{"formula": "ZnAl2ZrN4", "sg": "Pm", "case": "at 3 GPa", "xc": "HSE06@PBE", "computed minimum direct energy gap [eV]": 3.896}
{"formula": "BaPbZr2O6", "sg": "P4/mmm", "case": "-1% biaxial strain in the (001) plane", "xc": "revPBE", "computed minimum direct energy gap [eV]": 3.422}
{"formula": "Ba3Mg2HgB3O9F3", "sg": "R3, #146", "xc": "PBE", "computed minimum direct energy gap [eV]": 2.817}
{"formula": "wurtzite InAs", "sg": "P63mc", "case": "at 0.5 GPa", "experiment": "InAs (wurtzite, P63mc): band gap 0.44 eV (nanostructure, 300 K, polarized photocurrent spectroscopy)", "xc": "HSE06", "computed minimum direct energy gap [eV]": 0.237}
{"formula": "SnTiI8", "sg": "P2", "xc": "HSE06", "computed minimum direct energy gap [eV]": 1.299}
{"formula": "Al2SeS", "case": "sheet, on the lattice of Ga2SeS", "xc": "r2SCAN", "computed minimum direct energy gap [eV]": 2.439}
{"formula": "AuCuO", "sg": "Cmme", "xc": "HSE06", "remark": "doubtful: the step to a band edge, which was taken from another method's bands, may not hold here", "computed minimum direct energy gap [eV]": 1.385}
{"formula": "Al2PSb", "sg": "P3m1, #156", "case": "-0.5% axial strain in the [11-20] direction", "xc": "GW (G₀W₀@PBE)", "computed minimum direct energy gap [eV]": 1.048}
{"formula": "MgGeO2", "sg": "P4mm, #99", "xc": "PBE0@PBE", "computed minimum direct energy gap [eV]": 3.457}
{"formula": "NaSbSe2", "sg": "R-3m, #166", "experiment": "NaSbSe2 (Fm-3m): band gap 1.3 eV (298 K, approximate)", "xc": "PBE+D3(BJ)", "computed minimum direct energy gap [eV]": 0.880}
{"formula": "HfZr3O8", "sg": "C2/m, #12", "xc": "r2SCAN", "computed minimum direct energy gap [eV]": 4.252}
{"formula": "GaAlN2", "sg": "P3m1, #156", "case": "(10-10)-plane biaxial strain: +1%", "xc": "LDA", "computed minimum direct energy gap [eV]": 2.705}